Computed values

GGA-PBEsol run on TeMoO6 (P4/mmm) (remark: doubtful) finished: average DOS within approximately ±0.2 eV of the Fermi level = 0.118 states/eV per atom
RPBE run on MgZnSe2 (R3m) (remark: without LO-TO splitting) finished: highest Γ-point phonon frequency = 286 cm^-1
optB88-vdW run on ordered Hf0.5Ti0.5O2 (No. 115) (remark: without LO-TO splitting) finished: highest Γ-point phonon frequency = 690 cm^-1
PET-OMat-S (machine-learned potential) run on ordered MgS0.5Se0.5 (No. 160) finished: volume per atom = 25.0 Å³ per atom
rSCAN run on Ruddlesden–Popper Sr3V2O7 (I4/mmm), -1% uniaxial strain along [001] finished: average DOS within approximately ±0.4 eV of the Fermi level = 0.308 states/eV per atom
LDA run on HgCdMgSe3 (No. 156) finished: Debye characteristic temperature from elastic data = 167.8 K
PET-MAD-S 1.6 (machine-learned potential) run on Hg4Se3Te (Cm) finished: formation enthalpy = -0.24 eV per atom
SevenNet-0 (machine-learned potential) run on Rb2IBr (P4/mmm) finished: bulk modulus B = 13 GPa
GGA-PBE run on tetragonal InTe (No. 140), -2.25% [110] uniaxial strain finished: average transverse strain = 0.440 %
GGA-PBE run on LuGa3O6 (No. 8) (remark: doubtful) finished: directionally averaged hole effective mass (harmonic mean) = 0.930 m0
PBE+D3 run on Mg2PI (No. 160) finished: Voigt–Reuss–Hill shear modulus = 9.87 GPa, Young's modulus (Voigt–Reuss–Hill average) = 26.42 GPa, elastic constant C11 = 64.42 GPa, elastic constant C12 = 33.45 GPa, elastic constant C13 = 9.67 GPa
PET-OMat-S (machine-learned potential) run on FeSrO2 (No. 123), +0.8% biaxial strain parallel to (001) finished: energy difference ΔE with respect to the unstrained lattice = 1.695 meV/atom, average in-plane stress (σxx + σyy)/2 (tensile > 0) = 2.337 GPa
HSE03 run on ordered Sn0.5Ge0.5O2 (No. 65) finished: theoretical Eg (direct) = 2.090 eV
LDA run on W3VO8 (C2/m) finished: average DOS within approximately ±0.4 eV of the Fermi level = 0.436 states/eV per atom
GGA-PBEsol run on CsCl-type LiPd finished: a-axis lattice constant = 2.954 angstrom, theoretical density = 7.305 g/cm^3, mean nearest-neighbor separation = 2.558 angstrom, smallest first-neighbour distance of lithium = 2.558 angstrom, maximum distance from Li to its first-shell neighbors = 2.558 angstrom; vs measured: a = 2.986 Å (diffraction)
PBE+D3(BJ) run on WTiSe3Te (P3m1) finished: volume per atom = 21.4 Å³ per atom